{"compound": "TiS2", "space_group": "P63/mmc", "system": "-1% uniaxial strain along [0001]", "method": "rVV10", "lowest optical phonon at the zone centre (negative if imaginary) [cm⁻¹]": 26.27}
{"compound": "TlSbSTe", "space_group": "Pmm2", "method": "SCAN", "density of states within about 0.4 eV of the Fermi level [states/eV per atom]": 0.418}
{"compound": "α-Ga2O3", "system": "-1% uniaxial strain along [0001]", "method": "GGA-PBEsol", "mean electron mass [electron masses]": 0.23, "expt.": "Ga2O3 (alpha (corundum, rhombohedral), R-3c): electron mass 0.297 m_e (film, in the basal plane, infrared ellipsometry)"}
{"compound": "tetragonal PbTiO3", "space_group": "P4mm", "system": "+1.6% uniaxial strain along [110]", "method": "optB88-vdW", "hole mass (harmonic mean over directions) [m_e]": 0.477}
{"compound": "DyBi2O4F", "space_group": "P4/mmm", "method": "rSCAN", "largest spin moment on one atom [μB]": 4.845}
{"compound": "HgBa2Ca2Cu3O8", "space_group": "P4/mmm", "method": "CHGNet 0.3.0 (machine-learned potential)", "volume [Å³ per atom]": 15}
{"compound": "wurtzite SiC", "system": "-0.75% biaxial strain in the (10-10) plane", "method": "GGA-PBEsol", "volume [Å³ per atom]": 10, "expt.": "unstrained SiC (P63mc): volume 10.34 Å³/atom (diffraction)"}
{"compound": "SnGe5Si10", "space_group": "P1", "system": "-3.6% uniaxial strain along [010], other dimensions held", "method": "GFN1-xTB (tight binding)", "energy relative to the unstrained cell [meV/atom]": 13.73, "uniaxial stress, positive in tension [GPa]": -5.383}
{"compound": "Pb3Hf2SnO9", "space_group": "P4mm", "method": "r2SCAN+rVV10", "mean electron mass [electron masses]": 0.33}
{"compound": "Hf3Nb5C2N6", "space_group": "Amm2", "system": "+2% biaxial strain in the (001) plane", "method": "r²SCAN", "longest distance from N to its first shell of neighbours [Å]": 2.366, "strain normal to the (001) plane [%]": -1.499}
{"compound": "Ge2Si", "space_group": "P3m1", "system": "-0.75% uniaxial strain along [11-20]", "method": "GGA-PBEsol", "volume [Å³ per atom]": 22}
{"compound": "Y2AlN3", "space_group": "P-3m1", "system": "at 10 GPa", "method": "GGA-PBEsol", "bulk modulus [GPa]": 227}